Computed values

r2SCAN+SOC predicts that a (001)-oriented surface of LaRh4Sn6 (I-42m, no. 121) (14.4 Å slab) (remark: doubtful: it includes the strain energy of another functional's geometry) has a surface formation energy of 1.06 J/m^2.

DFT-r2SCAN predicts that a substitutional vanadium impurity at the Zr site (site 2 of 2) in Zr3Ti4N7 (R-3m, no. 166) (doped with 11.1% vanadium) has a D(E) averaged from about 0.4 eV below to about 0.4 eV above EF of 0.366 states/eV per atom, a spin polarization near the Fermi level of 0.47 %, a total magnetic moment per cell of 2.113 μB and a maximum local spin moment of 1.800 μB.

vdW-DF2 predicts that WPt6Zn (P4/mmm) has a D(E) averaged from about 0.4 eV below to about 0.4 eV above EF of 0.671 states/eV per atom.

HSEsol+SOC predicts that Cd2Zn3S3Se2 (Imm2, no. 44) has a calculated Eg (direct) of 1.937 eV and a directionally averaged hole effective mass (harmonic mean) of 0.370 m_0.

rVV10 predicts that Zr2Fe8SiGe3 (Amm2, no. 38) (remark: doubtful: it includes the strain energy of another functional's geometry) has a ΔH_mix relative to ZrFe4Si2 (P42/mnm) and ZrFe4Ge2 (P42/mnm) of 1.049 meV atom⁻¹.

DFT-HSE06 predicts that a (010)-oriented surface of V2TaNbO8 (Immm, no. 71) (9.8 Å slab) (remark: doubtful: it includes the strain energy of another functional's geometry) has a surface formation energy of 1.38 J/m^2.

DFT-PBEsol gives a (100)-oriented surface of Sr2Cu2Zn (Immm, no. 71) (8.5 Å slab) a surface formation energy of 0.78 J/m^2.

Experiment gives CoSi2 (Fm-3m) a bulk modulus of 158 GPa (298 K, 660 A film on Si(100), from fitted C11 and C12, Brillouin scattering). DFT-r2SCAN gives CaF2-type CoSi2 a compression modulus of 200 GPa.

DFT (LDA) gives Au_Ta in D022 TaAl3 (1/9 substitution) (remark: doubtful: it includes the strain energy of another functional's geometry) a substitution energy of 1.41 eV.

DFT-PBEsol predicts that a substitutional vanadium impurity at the Mg site in layered hexagonal MgMoN2 (1/8 substitution) has a substitution energy of 1.84 eV.

HISS gives a (010)-oriented surface of Sc2InN3 (C2/c, no. 15) (4.8 Å slab) an EA of 3.81 eV.

DFT-PBEsol predicts that the (11-20) surface of La2CoMnO6 (R-3) (5.5 Å film) has a D(E) averaged from about 0.2 eV below to about 0.2 eV above EF of 0.589 states/eV per atom, a spin polarization near the Fermi level of -74.05 % and a maximum local spin moment of 2.981 μB.

HSE06+D3(BJ) gives VSn2TaTe8 (P2/m, no. 10) a net magnetization of 0.12 μB per atom.

DFT-r2SCAN gives TaMn5Al4 (P4/mmm, no. 123) a D(E) averaged from about 0.2 eV below to about 0.2 eV above EF of 0.524 states/eV per atom, a spin polarization near the Fermi level of -21.95 % and a maximum local spin moment of 3.458 μB.

DFT-PBEsol gives Pd_Ge in L21 MnCo2Ge (1/8 substitution) a substitution energy of 1.62 eV.

DFT-PBEsol gives a (110)-oriented surface of Sb2OS2 (Cmc21, no. 36) (14.8 Å slab) a calculated E_gap of 1.59 eV.

DFT-HSE06 predicts that Pb_W (12-fold site) in A15 W (1/32 substitution) has a D(E) averaged from about 0.4 eV below to about 0.4 eV above EF of 0.422 states/eV per atom.

DFT-HSE06 gives V_Zn⁰ (4-fold site) in MgZn3Si2O8 (Imm2, no. 44) (28-atom cell, chemical potentials of the pure elements) (remark: doubtful: it includes the strain energy of another functional's geometry) an energy of formation of 6.41 eV.

DFT-HSE06 predicts that TiTa2Nb2C4 (Cm, no. 8) (remark: doubtful: it includes the strain energy of another functional's geometry) has a ΔH_mix relative to TiNb4C4 (I4/m) and TiTa4C4 (I4/m) of -2.616 meV atom⁻¹.

DFT-r2SCAN gives ZrTiO4 (Pmma, no. 51) an average volume per atom of 11.7 Å³ per atom.

HSE12s predicts that Sr2Zn3O5 (Immm, no. 71) has a me* of 0.36 m_0.

r2SCAN+SOC gives Sn_Al in Y3CuAl3Si2 (P31m, no. 157) (1/9 substitution) (remark: doubtful: it includes the strain energy of another functional's geometry) a substitution energy of 0.41 eV.

DFT-r2SCAN gives Mn_Ru in VRu2Ga (Fm-3m, no. 225) (1/16 substitution) a D(E) averaged from about 0.4 eV below to about 0.4 eV above EF of 0.242 states/eV per atom.

When Bi2Te3 (R-3m) is measured, the bulk modulus is 28.1 GPa (powder, equation-of-state fit below 3.2 GPa). SevenNet-0+D3(BJ) (machine-learned potential) predicts that Bi2Te3 (Cm, no. 8) has a compression modulus of 36 GPa.

HLE17 gives the (110) surface of Y4AgZn (P4/mmm) (7.5 Å film) a work function φ of 3.14 eV.

DFT-PBEsol predicts that a thin film exposing the (110) face of PtAg3Zn4 (thickness ≈ 8 Å, Au substituted for the outermost Ag) (remark: doubtful) has a D(E) averaged from about 0.2 eV below to about 0.2 eV above EF of 0.306 states/eV per atom.

DFT-PBEsol predicts that N_i⁰ in Sc4CN (P2/m, no. 10) (24-atom cell, chemical potentials of the pure elements) has an energy of formation of -2.92 eV.

HSE12 gives Al substituting for In (site 1 of 2) in a sheet of In2Te3 (1 in 14) a VBM depth below vacuum of 5.28 eV.

DFT (LDA) predicts that TaSiC2 (P-4m2) has a D(E) averaged from about 0.4 eV below to about 0.4 eV above EF of 0.287 states/eV per atom.

optB88-vdW gives V_Sb⁰ in Sr2LaSbO6 (P21/c, no. 14) (40-atom cell, chemical potentials of the pure elements) (remark: doubtful: it includes the strain energy of another functional's geometry) an energy of formation of 11.24 eV.

HISS gives a (010)-oriented surface of NbW2Mo3 (Cmmm, no. 65) (14.2 Å slab) a work function φ of 3.70 eV.

DFT-r2SCAN gives the (100) surface of Co2PtNi (I4/mmm) (7.2 Å film) a mean nearest-neighbor separation of 2.495 Å, a film thickness (nucleus to nucleus) of 5.475 Å and a closest atom–atom distance of 2.478 Å.